Computed values

* NiSb (space group P63/mmc), on the lattice of PdSb: DFT (PBEsol) average nearest-neighbour interatomic distance 2.739 Å, average nearest-neighbor distance at the 8-coordinate Ni site 2.751 Å
* chalcopyrite As₂SiZn (space group I4̄2d, #122), biaxially strained by -2% in the (001) plane: DFT (PBEsol) strain component in the direction normal to (001) 1.940 %
* TaWSi₂ (tantalum tungsten silicide) (space group Pmmm, #47), at p = 3 GPa: WC average DOS within approximately ±0.2 eV of the Fermi level 0.513 states/eV per atom, avg. Fermi velocity vF 6.777 10⁵ m/s
* CoZnOTe (space group R3m), +0.5% biaxial strain in the (0001) plane: DFT (PBE) strain component in the direction normal to (0001) -0.523 %
* Al₂B₃N₅ (space group R3m, #160), +1.5% uniaxial deformation along [0001]: DFT (PBEsol) orientationally averaged effective hole mass (harmonic average) 0.980 m_e, total energy per atom referenced to zero strain 3.739 meV per atom, uniaxial stress (tension positive) 10.56 GPa
* Al₂AsSb (space group P3m1, #156): DFT (PBEsol) (remark: without LO-TO splitting) highest phonon wavenumber at q = 0 (without LO–TO splitting) 357 1/cm
* NaGe₂ (sodium germanide) (space group P3̄m1, #164): DFT (PBEsol) E_f 0.0 eV/atom
* Ru₂Nb₃N₅ (ruthenium niobium nitride) (space group R3̄m, #166): PET-OMAD-S (machine-learned potential) average volume per atom 10 A^3/atom
* wüstite (FeO): r2SCAN meta-GGA average DOS within approximately ±0.2 eV of the Fermi level 0.595 states/eV per atom, avg. Fermi velocity vF 3.412 10⁵ m/s, spin polarization around the Fermi energy -99.48 %, largest single-site spin moment (m_max) 3.611 μ_B; vs experimental value: ordered moment = 4.03 μB (for Fe, for the composition Fe₀.₉₉O, at 8 K, by neutron diffraction, on a powder)
* chalcopyrite As₂CdSi: DFT (PBE) softest optical mode frequency at q = 0 (negative if unstable) 45.51 1/cm
* GeIn₂Te₄, 2D slab, strained +0.75% along both in-plane axes: DFT-LDA average DOS within approximately ±0.2 eV of the Fermi level 0.244 states/eV per atom
* cubic diamond (C): DFT (PBEsol) average volume per atom 6 A^3/atom; vs experimental value: volume = 5.67 Å³/atom (323 K, diffraction)
* SnSi₂ (tin silicide) (space group P6/mmm, #191): revPBE average DOS within approximately ±0.2 eV of the Fermi level 0.514 states/eV per atom, avg. Fermi velocity vF 12.07 10⁵ m/s
* SnSe₂ (tin selenide), 2D slab: HSE06 hybrid DFT calculated electronic band gap 1.5 eV
* Ta4N5 (space group I4/m): DFT (PBE) average volume per atom 11 A^3/atom
* LuInGa₂O₆ (lutetium indium gallium oxide) (space group R3, #146), biaxially strained by -0.8% in the (0001) plane: PET-MAD-S 1.6 (machine-learned potential) total energy per atom referenced to zero strain 1.739 meV per atom, mean in-plane stress (negative in compression) -3.115 GPa
* Cu3Au-type Ir₃Pa, ε_biax = +2.4% in the (001) plane, all other strains zero: r2SCAN meta-GGA softest optical mode frequency at q = 0 (negative if unstable) 111.4 1/cm
* Al₂InNP₂ (space group I4̄m2, #119): DFT (PBE) calculated minimum direct band gap 0.269 eV
* antiperovskite Cr3GaN (space group Pm-3m), +1.5% uniaxial strain along [111]: PET-OMAD-S (machine-learned potential) average volume per atom 11 A^3/atom
* Ge₃O₈Si (space group R3̄, #148): SevenNet-0 (machine-learned potential) E_f -1.6 eV/atom
* PbSi3C2Ge2 (space group P3m1): r2SCAN+rVV10 average DOS within approximately ±0.2 eV of the Fermi level 0.167 states/eV per atom
* Li₂Mn₃GaO₈ (lithium manganese gallium oxide) (space group R3̄m, #166), at p = 16 GPa: SevenNet-l3i5 (machine-learned potential) average volume per atom 9 A^3/atom
* MnCoPd₃Pt₃ intermetallic (space group Pmm2, #25), shear strain of +2.25% between the [010] and [100] directions: DFT (PBE) average DOS within approximately ±0.2 eV of the Fermi level 1.127 states/eV per atom, spin polarization around the Fermi energy -32.97 %, largest single-site spin moment (m_max) 3.861 μ_B, total energy per atom referenced to zero strain 2.509 meV per atom, tangential stress 2.421 GPa
* BaPb2Zr3O9 (space group Amm2), +2% uniaxial strain along [100]: DFT (PBEsol) total energy per atom referenced to zero strain 3.831 meV per atom, uniaxial stress (tension positive) 4.379 GPa
* WTe₂ (tungsten telluride), 2D slab, strained +2% along both in-plane axes: SevenNet-0 (machine-learned potential) total energy per atom referenced to zero strain 5.555 meV per atom, average in-plane stress (tensile positive) 1.152 N/m
* Cd₃SSeTe (space group P3m1, #156): r2SCAN meta-GGA electron band mass 0.10 m_e
* Cu₂InGaO₄ (copper indium gallium oxide) (space group P3̄m1, #164), +1% uniaxial deformation along [0001]: DFT (PBEsol) lattice parameter along the a axis 3.125 Å, cell parameter along the c axis 11.66 Å, volumetric mass density 6.325 g/cm3, average nearest-neighbour interatomic distance 1.909 Å, shortest O–neighbor distance in the first coordination shell 1.844 Å, d_max from O to its first coordination shell 2.048 Å
* Cd₆ZnS₇ (cadmium zinc sulfide) (space group I4̄m2, #119), biaxially strained by -2% in the (110) plane: DFT-LDA lattice parameter along the a axis 4.042 Å, cell parameter along the c axis 39.36 Å, volumetric mass density 4.985 g/cm3, average nearest-neighbour interatomic distance 2.452 Å, shortest Cd–neighbor distance in the first coordination shell 2.485 Å, d_max from Cd to its first coordination shell 2.488 Å
* Ta₂PdS₆ (tantalum palladium sulfide), 2D slab, strained +3.2% along both in-plane axes: CHGNet 0.3.0 (machine-learned potential) total energy per atom referenced to zero strain 13.16 meV per atom, average in-plane stress (tensile positive) 1.830 N/m
* Ge₂InSbSe₅ (space group P3m1, #156): HSE06 hybrid DFT calculated electronic band gap 0.2 eV
* NbVO₄ (niobium vanadium oxide) (space group Cmmm, #65): MACE-MPA-0 (machine-learned potential) average volume per atom 12 A^3/atom
* Fe₇CoPtNi₅ intermetallic (space group P4mm, #99): EAM (force field) softest optical mode frequency at q = 0 (negative if unstable) 40.24 1/cm